Q: What does PBEsol give for B3N2P (space group I-4m2, no. 119) ((110)-plane biaxial strain: +1.5%)?
A: The strain energy is 6.480 meV per atom and the mean in-plane normal stress in the tension-positive convention is 9.034 GPa.

Q: What does PBEsol give for WGe (space group P213)?
A: The lattice parameter a is 4.951 Å, the calculated density is 14.03 g/cc, the mean nearest-neighbor separation is 2.487 Å, the shortest center-to-vertex distance in the Ge coordination polyhedron is 2.487 Å and the d_max from Ge to its first coordination shell is 3.057 Å.

As measured, unstrained ZnS (F-43m) has a highest zone-centre phonon of 276.9 cm⁻¹ (inelastic neutron scattering at room temperature).
Q: What does PBEsol give for ZnS (zinc sulfide) (space group P63mc, no. 186) (uniaxial strain ∥ [1-100]: -0.5%) (remark: without LO-TO splitting)?
A: The highest-frequency Γ mode without LO–TO splitting is 340 1/cm.

Q: What does TM give for Na2GeBr4 (space group Cmmm)?
A: The ΔH_f is -1.32 eV/atom.

Q: What does PBEsol give for AgNi5 (space group Pmmm, no. 47) (cell parameters taken from AgCu5) (remark: without LO-TO splitting)?
A: The highest-frequency Γ mode without LO–TO splitting is 244 1/cm.

Q: What does rev-vdW-DF2 give for MgIrRhAl (space group F-43m, no. 216)?
A: The bulk modulus is 181 GPa.

Experiment gives Sc2O3 (Ia-3) a refractive index of 1.96 (polycrystal, at 1060 nm).
Task: estimate the G0W0+BSE result for Sc2O3 (scandium oxide) (space group R-3, no. 148).
Answer: electron–hole binding energy of the lowest direct excitonic state 0.597 eV, E_opt (first bright exciton) 6.399 eV and real part of the complex refractive index at 589 nm with excitonic effects 2.026

Q: What does PBEsol give for NaLiCl2 (space group Amm2)?
A: The average electronic part of the relative permittivity is 2.387 and the directionally averaged long-wavelength refractive index is 1.545.

Task: estimate the optB88-vdW result for InGa5P5Sb (space group P3m1) (-1.2% biaxial strain in the (0001) plane).
Answer: V/N 23.1 Å³/atom

When TiCr2 (P63/mmc) is measured, the volume is 14.05 Å³/atom (diffraction).
Q: What does PBEsol give for C15 TiCr2?
A: The V/N is 13.0 Å³/atom.

Task: estimate the N12-SX result for In3Ga5As8 (space group P3m1).
Answer: calculated E_g 0.69 eV

Task: estimate the MACE-MPA-0 (machine-learned potential) result for Cr2Ni3Pt3 (space group Fmmm).
Answer: bulk modulus 201 GPa

Task: estimate the PBEsol result for Ba2Sr3Pd (space group Immm).
Answer: frequency of the lowest Γ-point optical mode (negative values denote imaginary frequencies) 29.90 1/cm

Task: estimate the r2SCAN result for Pr2AlNiO6 (space group R-3, no. 148).
Answer: maximum site-projected spin moment 1.673 μB

Task: estimate the PET-OMat-S (machine-learned potential) result for Sc6CoNi3Zn2 (space group I4mm, no. 107).
Answer: isotropic aggregate V_S 2.752 km/s and θ_D^el 358.7 K

Q: What does PET-OMat-S (machine-learned potential) give for NbWB2 (space group Pmc21, no. 26)?
A: The frequency of the lowest Γ-point optical mode (negative values denote imaginary frequencies) is 128.3 1/cm.

Q: What does TASK give for ScIn3Se6 (space group R3, no. 146)?
A: The hole conductivity effective mass (directional harmonic mean) is 0.816 m_e.

Task: estimate the HSE06 result for Na2CdSnSe4 (space group I-4, no. 82) (cell parameters taken from Na2CdSnS4).
Answer: calculated E_g 2.56 eV

Task: estimate the HSE06 result for La2Rh (space group Fm-3m) (remark: without LO-TO splitting).
Answer: highest-frequency Γ mode without LO–TO splitting 92 1/cm

Experimentally, Sc2RuIn (P4/mmm) at ambient pressure has a volume of 19.23 Å³/atom (293 K, diffraction).
Q: What does MS2 give for Sc2RuIn (space group P4/mmm) (at 6 GPa)?
A: The V/N is 18.2 Å³/atom.

Q: What does r2SCAN give for Hg2Mn3S2Te3 (space group R3m, no. 160) (cell parameters taken from Hg2Zn3S2Te3)?
A: The calculated E_g is 0.00 eV.

Task: estimate the HLE17 result for CsRb2MnO4 (space group I-4, no. 82) (remark: doubtful).
Answer: electron band mass 5.88 m_e

Task: estimate the OFR2 result for γ-silicon nitride (space group Fd-3m, no. 227) (strained +5.4% in shear between [001] and [110]).
Answer: strain energy 25.33 meV per atom and shear component of the stress tensor 18.00 GPa

Q: What does PBEsol give for GeSiC (space group P3m1, no. 156) (uniaxial strain ∥ [0001]: -3%)?
A: The near-Fermi-level density of states (DOS, window half-width ≈ 0.2 eV) is 0.191 states/eV per atom and the uniaxial stress (tension positive) is -7.510 GPa.